First-principles data

Compound & Space group & Case & Theory & Lowest optical phonon frequency at Γ (imaginary shown as negative) [1/cm] & Directionally averaged lattice thermal conductivity κ$_L$ at 300 K [W/m·K] & Phonon thermal conductivity κ$_{ph}$ in the plane normal to c at 300 K [W/m·K] & κ$_L$,c(300 K) [W/m·K] & Average κ$_L$ at 300 K (isotopically pure) [W/m·K] & experiment \\
\hline
YNiSb & F-43m & -2.4% biaxial strain in the (001) plane & GGA-PBEsol & 172.2 & 11.42 & 12.08 & 10.10 & 11.72 & unstrained YNiSb (F-43m): thermal conductivity 2.3 W/(m K) (300 K, lattice part) \\